CuAu-ordered Ga2SbAs (space group P-4m2), +1.6% biaxial strain in the (110) plane by AM05 -> volume 26 Å³ per atom
HfVS4 (space group Cmmm) by GGA-PBEsol -> density 5.044 g/cm³, mean distance to the nearest neighbour 2.371 Å, lattice constant a 8.275 Å, lattice constant b 8.339 Å, lattice constant c 3.413 Å, mean distance from the S site to its 3 nearest neighbours 2.420 Å
Sc2Hf3C4N (space group R3m) by MACE-MPA-0 (machine-learned potential) -> volume 13 Å³ per atom
NbVO4 (space group Pmn21), +2.25% uniaxial strain along [010], other dimensions held by PET-OMat-S (machine-learned potential) -> energy relative to the unstrained cell 3.600 meV/atom, uniaxial stress, positive in tension 4.299 GPa
GeBi3SbS7 (space group P3m1) by r²SCAN -> computed band gap 0.8 eV
tetragonal ZrO2, +3% biaxial strain in the (110) plane by GGA-PBE -> lattice constant a 3.655 Å, lattice constant c 5.439 Å, density 5.637 g/cm³, mean distance to the nearest neighbour 2.077 Å, shortest distance from Zr to its first shell of neighbours 2.077 Å, longest distance from Zr to its first shell of neighbours 2.077 Å; vs observed: unstrained ZrO2 (P42/nmc): a = 3.596, c = 5.177 Å (diffraction); unstrained ZrO2 (tetragonal, P42/nmc): density 6.1 g/cm³
TaMoCo4 (space group F-43m) by GGA-PBE -> density of states within about 0.2 eV of the Fermi level 1.776 states/eV per atom, spin polarisation near the Fermi level -9.11 %, largest spin moment on one atom 0.376 μB
Li (space group Im-3m) by GGA-PBE -> density 0.569 g/cm³, mean distance to the nearest neighbour 2.975 Å, lattice constant a 3.435 Å, mean distance from the Li site to its 8 nearest neighbours 2.975 Å; vs observed: density 0.53 g/cm³, a = 3.5 Å (bcc, 298 K)
AlMoCo6 (space group P-6m2) by SevenNet-l3i5 (machine-learned potential) -> formation energy -0.2 eV per atom
CrReO6 (space group P4mm) by PET-OMAD-S (machine-learned potential) -> shear modulus (Hill average) 72.58 GPa, Young's modulus (Hill average) 180.2 GPa, elastic constant C11 336.0 GPa, elastic constant C12 157.4 GPa, elastic constant C13 81.63 GPa, elastic constant C33 78.10 GPa
rutile HfO2 (space group P42/mnm), +2% uniaxial strain along [110] by CHGNet 0.3.0 (machine-learned potential) -> volume 13 Å³ per atom; vs observed: unstrained HfO2 (P21/c): volume 11.53 Å³/atom (diffraction)
In2GaSe4 (space group P3m1) by PBE+D3(BJ) -> formation energy -0.4 eV per atom
ordered Ge0.5Si2.5N4 (space group R-3m) by r²SCAN -> computed smallest direct gap 2.872 eV
ordered Sn0.625Ge0.375O (space group Cm) by vdW-DF-cx -> computed band gap 0.8 eV
ordered Sc0.75Al0.25N (space group P4/mmm), -2.4% uniaxial strain along [110] by GGA-PBEsol -> mean transverse strain 0.539 %
BiSbSeTe2, two-dimensional structure by GGA-PBE -> ionization energy 5.2 eV
PtCu (space group Cmmm), at 12 GPa by WC -> computed band gap 0.0 eV
Ti4CrAlN2 (space group P-6m2), -0.5% uniaxial strain along [0001] by MACE-MPA-0 (machine-learned potential) -> volume 13 Å³ per atom
PbMoCSn (space group P3m1) by rev-vdW-DF2 -> volume 21 Å³ per atom
Ge3N4 (space group P31c), -1% biaxial strain in the (10-10) plane by GGA-PBEsol -> electron effective mass 0.26 electron masses
Pt3CdO6 (space group Cmmm), on the lattice of Pt3ZnO6 by r²SCAN -> mean distance to the nearest neighbour 2.004 Å, mean distance from the Cd site to its 8 nearest neighbours 2.351 Å
NiCoB2 (space group P21/m) by GGA-PBE -> volume 8 Å³ per atom
Zr2TiO6 (space group P-3m1) by GGA-PBE -> formation energy -3.2 eV per atom
ZnV2O6 (space group C2) by PBE0 -> computed smallest direct gap 4.875 eV; vs observed: ZnV2O6 (C2/m): smallest direct gap 2.6 eV (powder, diffuse reflectance)
Zn2ZrTiO6 (space group R3), on the lattice of Ni2ZrTiO6 by LDA -> computed smallest direct gap 3.204 eV
Cs2GeCl3I3 (space group R3m), +0.75% uniaxial strain along [0001] by HSE -> computed smallest direct gap 1.092 eV
GeSi2 (space group I-4m2), +2% uniaxial strain along [001], other dimensions held by GW (G0W0 from PBE) -> computed band gap 1.0 eV
LiSbVO4 (space group P4322) by PBE+U -> magnetic moment 0.1 μB per atom
TbNi10Si2 (space group P4/nmm) by GGA-PBE -> volume 12 Å³ per atom; vs observed: volume 12.06 Å³/atom (diffraction)
In2F (space group P-3m1) by GGA-PBE -> density 6.313 g/cm³, mean distance to the nearest neighbour 2.704 Å, lattice constant a 3.315 Å, lattice constant c 6.870 Å, mean distance from the In site to its 3 nearest neighbours 2.704 Å
YLuAl2O6 (space group Pmma) by HSE06@PBE -> computed smallest direct gap 6.352 eV
In (space group Fm-3m) by r²SCAN -> volume 26 Å³ per atom; vs observed: In (I4/mmm): volume 25.49 Å³/atom (diffraction)